tetragonal CuZn2AlS4 (space group I-42m, #121) / DFT (r2SCAN) / electronic dielectric permittivity εel (r2SCAN meta-GGA) 5.73
rhombohedral ordered LiTa0.75Nb0.25O3 (space group R3, #146) / r2SCANh / calculated energy gap 5.1 eV; vs experimental value: LiTa0.75Nb0.25O3 (alloy, R3c): band gap 4.18 eV (diffuse reflectance)
cubic rubidium hexafluoronickelate(IV) (space group Fm-3m, #225) / DFT (r2SCAN) / lattice thermal conductivity along the most conductive direction at 300 K (BTE, r2SCAN) 1.40 W m⁻¹ K⁻¹
tetragonal Nb2Te (space group P4/nmm, #129) / DFT (r2SCAN) / ρ 7.80 g/cc / energy above the lowest-energy combination of other phases 6 meV per atom / cohesive energy Ec 5.38 eV atom⁻¹ / DOS at EF 0.77 per eV per atom
ZnBeO2 (space group I-42d), temperature: 300, bands: hse06, carriers: electrons, doping: 18 / AMSET without the carriers' screening of phonons (r2SCAN's bands fitted to HSE06's, without spin-orbit coupling) / n-type Seebeck coefficient S (n = 10¹⁸ cm⁻³, T = 300 K, AMSET) -325 μV K⁻¹ / AMSET-calculated power factor (PF) at 300 K, maximised over electron concentration 2.3 μW/(cm K²) / AMSET power factor at 300 K and optimal electron doping along the most favourable axis 2.3 μW/(cm K²) / AMSET peak σS² along the most favourable axis divided by σS² along the least favourable axis at equal n-type doping and 300 K 1.1 / peak dimensionless figure of merit for electron carriers at 300 K with an assumed phonon thermal conductivity κph 0.07
monoclinic LuMoO4(010) (space group C2/c, #15) / DFT (r2SCAN) / ionization potential 4.7 eV
cubic TiOSe (space group P213, #198) / DFT (r2SCAN) / ρ 5.54 g/cc / energy above the lowest-energy combination of other phases 175 meV per atom / cohesive energy Ec 5.49 eV atom⁻¹
ScInS3 (space group I41/amd) / DFT (r2SCAN) / ρ 3.63 g/cc / energy above the lowest-energy combination of other phases 29 meV per atom / cohesive energy Ec 4.51 eV atom⁻¹
In2Se3 (space group P-3m1) / r2SCAN+rVV10 / ρ 5.97 g/cc / energy above the lowest-energy combination of other phases 21 meV per atom / cohesive energy Ec 3.32 eV atom⁻¹; vs experimental value: In2Se3 (orthorhombic): density 5.67 g/cm³; In2Se3 (phase not stated): cohesive energy 3.05 eV per atom (heats of formation)
tetragonal ordered Ba0.25Sr0.75TiO3(201) (space group P4/mmm, #123) / DFT (r2SCAN) / surface energy per unit area 1.3 J/m²
FeSi-type chromium monosilicide, no spin / DFT (r2SCAN) / volume per atom 12 Å3/atom; vs experimental value: CrSi (P213): volume 12.33 Å³/atom (diffraction)
tetragonal Ag2InBS4 (space group I-4, #82) / hybrid DFT (HSE06) / calculated energy gap 2.2 eV